Computed values

## AlB2-type zirconium diboride (P6/mmm), -0.8% uniaxial strain along [1-100]
PBEsol results
remark: without LO-TO splitting
highest Γ-point phonon frequency: 810 cm⁻¹

## CGe4Sn (I-4m2)
HSE06 results
remark: without LO-TO splitting
highest Γ-point phonon frequency: 516 cm⁻¹

## GaInSTe (P-3m1)
r2SCAN+D3(BJ) results
remark: without LO-TO splitting
highest Γ-point phonon frequency: 280 cm⁻¹

## BeCd2ZnTe4 (R3m)
PBEsol results
remark: without LO-TO splitting
highest Γ-point phonon frequency: 465 cm⁻¹

## HfV3P2 (hafnium vanadium phosphide) (I4mm), -0.75% biaxial strain in the (110) plane
PET-OMAD-S (machine-learned potential) results
remark: without LO-TO splitting
highest Γ-point phonon frequency: 428 cm⁻¹

## hexagonal GaMnPt (P63/mmc)
PBEsol results
remark: without LO-TO splitting
highest Γ-point phonon frequency: 255 cm⁻¹

## Be3SeTe3Zn (R3m)
PBEsol results
remark: without LO-TO splitting
highest Γ-point phonon frequency: 533 cm⁻¹

## Cu2HgO3 (R-3m)
r2SCAN results
remark: without LO-TO splitting
highest Γ-point phonon frequency: 559 cm⁻¹

## In4NAs3 (Pmm2), on the lattice of In4NP3
PBEsol results
remark: without LO-TO splitting
highest Γ-point phonon frequency: 513 cm⁻¹

## TiVC (titanium vanadium carbide) (P4/nmm)
PBEsol results
remark: without LO-TO splitting
highest Γ-point phonon frequency: 669 cm⁻¹

## HfZnBi intermetallic (I4/mmm), on the lattice of TiZnBi
HSE06 results
remark: without LO-TO splitting
highest Γ-point phonon frequency: 203 cm⁻¹

## Ag2S4SiSr (I222)
PBEsol results
remark: without LO-TO splitting
highest Γ-point phonon frequency: 508 cm⁻¹

## Ga2Al2In3P7 (gallium aluminum indium phosphide) (Imm2)
r2SCAN results
remark: without LO-TO splitting
highest Γ-point phonon frequency: 434 cm⁻¹

## Al7As5Sb2 (R3m), at 3 GPa
PET-OMat-S (machine-learned potential) results
remark: without LO-TO splitting
highest Γ-point phonon frequency: 385 cm⁻¹

## S (P3221), +1.2% shear strain between [1-100] and [11-20]
HSE06+D3 results
remark: without LO-TO splitting
highest Γ-point phonon frequency: 524 cm⁻¹
expt.: unstrained S (orthorhombic (rhombic), Fddd): highest zone-centre phonon 473 cm⁻¹ (polycrystal, 300 K, Raman-active Ag internal mode, Raman scattering)

## Mg2C3 (C2/m)
r2SCAN results
remark: without LO-TO splitting
highest Γ-point phonon frequency: 1731 cm⁻¹

## zinc-blende GeSi, +2.25% uniaxial strain along [110]
GFN1-xTB (tight binding) results
remark: without LO-TO splitting
highest Γ-point phonon frequency: 333 cm⁻¹
expt.: Si0.5Ge0.5 (diamond-type random alloy, Fd-3m): highest zone-centre phonon 490 cm⁻¹ (film, 300 K, Raman scattering)

## TaNbMoAu intermetallic (F-43m)
PBEsol results
remark: without LO-TO splitting
highest Γ-point phonon frequency: 204 cm⁻¹

## PtCl3I (C2/m), -1.2% biaxial strain in the (001) plane
PET-MAD-S 1.6+D3(BJ) (machine-learned potential) results
remark: without LO-TO splitting
highest Γ-point phonon frequency: 329 cm⁻¹

## half-Heusler FeSbTa, +0.8% biaxial strain in the (111) plane
PBEsol results
remark: without LO-TO splitting
highest Γ-point phonon frequency: 279 cm⁻¹

## Co2ZnGe2 (cobalt zinc germanide) (P-3m1), on the lattice of Co2SiGe2
SevenNet-l3i5 (machine-learned potential) results
remark: without LO-TO splitting
highest Γ-point phonon frequency: 268 cm⁻¹

## Mg2Cu3Sb (magnesium copper antimonide) (P-3m1)
HSE06 results
remark: without LO-TO splitting
highest Γ-point phonon frequency: 253 cm⁻¹

## SnCd4Se5 (tin cadmium selenide) (I-4), +3% biaxial strain in the (001) plane, other dimensions held
r2SCAN results
remark: without LO-TO splitting
highest Γ-point phonon frequency: 160 cm⁻¹

## Ga3In3S2SeTe3 (P1)
MACE-MPA-0+D3(BJ) (machine-learned potential) results
remark: without LO-TO splitting
highest Γ-point phonon frequency: 263 cm⁻¹